1. CaNiC2 (Amm2, #38), double counting: fixed, bands: pbesol, kelvin: 600: PBEsol+DMFT at 600 K with a fixed double counting magnetic ions' share of the states at the poorer edge of the gap by DMFT, taken as 0 if there is no gap or a wide band sets it 0.00 %
2. PbHg2O4 (C2/m): AFQMC on cohesion (with the RPA's size correction) cohesive energy by AFQMC 2.86 eV per atom, share of the cohesive energy that comes from correlation 74.2 %
3. CoPS (Pbca, #61): DFT-r2SCAN volume 13.3 Å³/atom
4. Hf2Zr2O (P4/mmm, #123): DFT-r2SCAN density 9.98 g/cm³, energy above competing phases 55 meV/atom, cohesive energy 6.55 eV/atom, states at Fermi level 0.67 per eV per atom
5. Ca4MnO5 (I4/m, #87): r2SCAN+U largest atomic moment 4.33 μB, magnetisation 0.00 T, lead of parallel spins over the best other order -10 meV per magnetic atom
6. Y3NiAlTe7 (P63, #173): DFT-r2SCAN density 5.87 g/cm³, energy above competing phases 92 meV/atom, cohesive energy 4.17 eV/atom
7. Cs2NaVO4 (P21/m, #11): the RPA on the volume (on PBEsol's orbitals) volume by the RPA 19.33 Å³ per atom [lab value: volume 20.14 Å³/atom (diffraction)]
8. LiTm3In4 (Im-3m): DFT-r2SCAN volume 24.4 Å³/atom
9. YPt2Si (Pnma, #62): the learned potential PET-MAD (at r2SCAN's structures) formation energy by a learned potential -1.256 eV per atom, height above the mixture of other formulas by a learned potential -42 meV per atom, pressure by a learned potential at DFT's cell 0.0 GPa
10. modderite (CoAs): DFT-r2SCAN magnetic moment 0.17 μB/atom
11. MgTaOs2 (Fm-3m): DFT-r2SCAN energy given off on taking up N2 4.33 eV per molecule, mass that the first step takes up as N2 2.4 %
12. ScZr3N (Pm-3m, #221): the RPA on formation and cohesion (on r2SCAN's orbitals) (remark: from hcp Zr) formation energy by the RPA -0.726 eV per atom
13. hexagonal K3Sb(21-30): DFT-r2SCAN surface energy 0.28 J/m2
14. MgGaF5 (C2221, #20): r2SCAN+rVV10 formation energy -3.33 eV/atom
15. gibbsite Al(OH)3: DFT-HSE06 computed least direct gap 7.26 eV
16. TaW4Si10 (I4/mmm, #139): the RPA on formation and cohesion (on r2SCAN's orbitals) cohesive energy by the RPA 6.06 eV per atom, formation energy by the RPA -0.297 eV per atom
17. TiRhSb (P4/nmm, #129): r2SCANh computed band gap 0.00 eV
18. NaGdTi2O6(110) (Pmn21, #31): DFT-r2SCAN surface energy 1.25 J/m2
19. Li2SrCl4 (I-4, #82): DFT-r2SCAN formation energy -2.34 eV/atom
20. LiGdZn2Ge2 (P63/mmc, #194): DFT-r2SCAN volume 17.9 Å³/atom
21. Ti10Sn3Sb3(10-10) (P-62m, #189): DFT-PBEsol surface energy 1.54 J/m2
22. Li3BN2 (P42/mnm, #136), ion: Li, by: vacancy, directions: 1: a learned potential (on structures that it relaxed and DFT didn't) migration barrier for Li by vacancies along the easiest path, by a learned potential 0.41 eV
23. Li4Ca2MgSi2N6 (C2/m, #12): diffusion Monte Carlo on cohesion (with LDA's fixed nodes) cohesive energy by diffusion Monte Carlo 4.45 eV per atom
24. ordered CdGeAs1.5P0.5(110) (C2, #5): DFT-r2SCAN surface energy 0.70 J/m2